Computed values

CuAu-I-type PtMn / PBE (remark: doubtful: the run may have ended in a false, metastable or unconverged electronic or spin state) / density: 14.21 g/cm3 / average nearest-neighbour interatomic distance: 2.719 Å / lattice parameter a: 2.801 Å / lattice parameter c: 3.725 Å / average nearest-neighbor distance at the 12-coordinate Pt site: 2.746 Å; vs experimental value: a = 2.827 Å (β1, primitive tetragonal, 50 at.% Pt, c/a = 1.298, X-ray diffraction)
HfTi2TaSi4 [Pmmm] / optB86b-vdW / density of states within about 0.2 eV of the Fermi energy: 0.568 states/eV per atom
alpha-CsPbCl3, (111) biaxial strain, ε = -0.8% / PBE / strain energy: 0.328 meV per atom / average in-plane stress (tensile positive): -0.182 GPa
Cd4SSe2Te [P3m1, trigonal] / PBEsol (remark: doubtful) / Hill-averaged shear modulus GH: 12.24 GPa / VRH Young's modulus: 33.96 GPa / elastic stiffness constant C11: 66.28 GPa / elastic stiffness constant C12: 46.22 GPa / elastic stiffness constant C13: 37.11 GPa / elastic stiffness constant C33: 77.51 GPa
Pd2AuAg [C2/m, monoclinic] / PBEsol / density of states at the Fermi energy: 0.580 states/eV per atom / Fermi velocity averaged over the Fermi surface: 5.266 10⁵ m/s
MgCuSSe [P3m1, trigonal] / LDA / density of states within about 0.2 eV of the Fermi energy: 0.500 states/eV per atom / Fermi velocity averaged over the Fermi surface: 3.697 10⁵ m/s
NbTiSi4 [Amm2, orthorhombic] / PET-OMat-S (machine-learned potential) / lowest zone-centre optic mode frequency (negative when imaginary): 147.7 cm⁻¹
hexagonal WO3 [P6/mmm], -0.5% uniaxial strain along [11-20] / HSE06@PBE / calculated direct band gap: 2.913 eV; vs experimental value: unstrained WO3 (P21/c): smallest direct gap 3.5 eV (direct optical gap, photoelectrochemical)
Hg2STe [P3m1], -0.5% biaxial strain in the (0001) plane / Stillinger-Weber (force field) / strain energy: 0.351 meV per atom / average in-plane stress (tensile positive): -0.371 GPa
ZrTi3Si4 [Pmm2, orthorhombic] / PBEsol / E_f: -0.60 eV per atom
Hf2SSe3 [P3m1] / rev-vdW-DF2 / elastic stiffness constant C13: 10.57 GPa / elastic stiffness constant C33: 41.97 GPa / elastic stiffness constant C44: 12.31 GPa
GeSiCSn [P3m1, trigonal] / rev-vdW-DF2 / density of states within about 0.2 eV of the Fermi energy: 0.071 states/eV per atom
In4GaAlN6 [Cm, monoclinic] / PET-MAD-S 1.6 (machine-learned potential) / average volume per atom: 13.8 Å³/atom
Nb2GaC MAX phase [P63/mmc] / PET-OMat-S (machine-learned potential) / elastic stiffness constant C44: 125.1 GPa
Ni2In-type Rb2S [P63/mmc] / LDA / average volume per atom: 29.5 Å³/atom; vs experimental value: Rb2S (Fm-3m): volume 37.31 Å³/atom (diffraction)
GeTi2O6 [C2, monoclinic] / AM05 / calculated direct band gap: 3.916 eV